Calculated properties

| Compound | Symmetry | Case | Theory | Remark | Result | experimental value |
|---|---|---|---|---|---|---|
| TiMnN | #119 | - | DFT (r2SCAN) | - | magnetic moment 0.96 Bohr magnetons per atom | - |
| In2GaAlN4 | P3m1 | - | DFT-PBE | - | elastic tensor component C33 289.8 GPa; elastic tensor component C44 58.20 GPa | - |
| As | Pm-3m | - | DFT-PBE | - | V/N 20.4 Å³ per atom | As (R-3m): volume 21.52 Å³/atom (299 K, diffraction) |
| AuAg₂NiIn | #160 | - | WC | doubtful: it includes the strain energy of another functional's geometry | enthalpy of formation 0.12 eV/atom | - |
| ScAlO₃ | #161 | - | B3LYP | - | computed band gap 6.81 eV | - |
| FeSi-type PtAl | - | external pressure of 4 GPa | MACE-MPA-0 (machine-learned potential) | - | V/N 14.4 Å³ per atom | - |
| ordered W₀.₅Mo₀.₅Te₂ | #187 | - | PBEsol+D3(BJ) | - | m_e* 0.36 m₀ | - |
| ordered Sn₀.₅Si₀.₅C | #156 | ordered P3m1 structure with 38% unlike-atom pairs | HSE06@PBE | - | computed band gap 2.18 eV | - |
| NbMo | #65 | (001) in-plane biaxial strain of -2% | MACE-MPA-0 (machine-learned potential) | - | strain energy per atom 14.64 meV/atom; mean biaxial stress (tension positive) -7.248 GPa | - |
| 2H-GaSb | - | (10-10) in-plane biaxial strain of +1% | DFT-PBEsol | - | strain energy per atom 1.573 meV/atom; mean biaxial stress (tension positive) 1.023 GPa | - |
| Ti₂TaVS₈ | #35 | - | DFT (r2SCAN) | doubtful: it includes the strain energy of another functional's geometry | enthalpy of formation -1.19 eV/atom | - |
| GdScFe₄ | #216 | - | SevenNet-0 (machine-learned potential) | without LO-TO splitting | highest-frequency Γ mode without LO–TO splitting 266 cm^-1 | - |
| GdOF | Fddd | - | PBE+U | - | computed E_g sampled on the k-grid (possibly larger than the full-zone gap, set to 0 when less than 0.1 eV) 4.64 eV | - |
| TiSiO₄ | #109 | (100) in-plane biaxial strain of +0.75% | DFT-PBEsol | - | computed lowest direct band-gap energy E_dir 1.470 eV | - |
| K₂TaSbO₆ | #225 | - | AM05 | - | Hill-averaged shear modulus G_H 122.0 GPa; polycrystalline Young's modulus (Hill) 295.0 GPa; VRH Poisson's ratio 0.209; polycrystalline longitudinal sound velocity 7.331 km/s; S-wave velocity of the polycrystalline material 4.444 km/s | - |
| Ba₈NBi₄F | #12 | +1% [001] uniaxial strain | HSE06@PBE | doubtful: the step to a band edge, which was taken from another method's bands, may not hold here | computed lowest direct band-gap energy E_dir 1.066 eV | - |